Computed values

At the PBEsol level, Cu2NiSnO4 (P2/m) (spins parallel) shows a volume of 12.0 Å³ per atom.
At the HSE06 level, Zn2Hg2SSe3 (P3m1) (+2.4% biaxial strain in the (0001) plane) shows a volume of 26.2 Å³ per atom.
At the PET-OMAD-S (machine-learned potential) level, In3Al2PSb4 (C2) (+1.5% biaxial strain in the (001) plane) shows a volume of 30.6 Å³ per atom.
According to PET-MAD-S 1.6+D3(BJ) (machine-learned potential), K2TeBr4I2 (C2/m) has a volume of 36.2 Å³ per atom.
According to AM05, Mg4HgO5 (C2/m) has a volume of 10.6 Å³ per atom.
According to SevenNet-0 (machine-learned potential), Sr4Bi2O (I4/mmm) has a volume of 32.2 Å³ per atom.
At the PBEsol level, SnSb3 (R-3m) shows a volume of 28.8 Å³ per atom.
According to PBEsol, ScAgHfSe4 (Imma) has a volume of 24.2 Å³ per atom.
Experimentally, Mo3Si (Pm-3n) has a volume of 14.58 Å³/atom (diffraction). At the PET-OMAD-S (machine-learned potential) level, A15 trimolybdenum silicide (Pm-3n) shows a volume of 14.3 Å³ per atom.
According to GAM, CoNi2Ge4 (R-3m) has a volume of 14.7 Å³ per atom.
At the LDA level, RuCoNi (P3m1) shows a volume of 11.3 Å³ per atom.
According to EAM (force field), W3Co2Al3 (P-62m) has a volume of 16.0 Å³ per atom.
According to PBEsol, Au2AgSb (P4/mmm) has a volume of 18.8 Å³ per atom.
At the GFN1-xTB (tight binding) level, TaW7 (P4/mmm) (+2% biaxial strain in the (100) plane) shows a volume of 17.0 Å³ per atom.
Experimentally, In2Si2O7 (C2/m) has a volume of 11.89 Å³/atom (300 K, diffraction). According to r2SCAN, pyrochlore indium disilicate has a volume of 9.6 Å³ per atom.
According to PBEsol, ScLaRu2O6 (C2/m) has a volume of 11.6 Å³ per atom.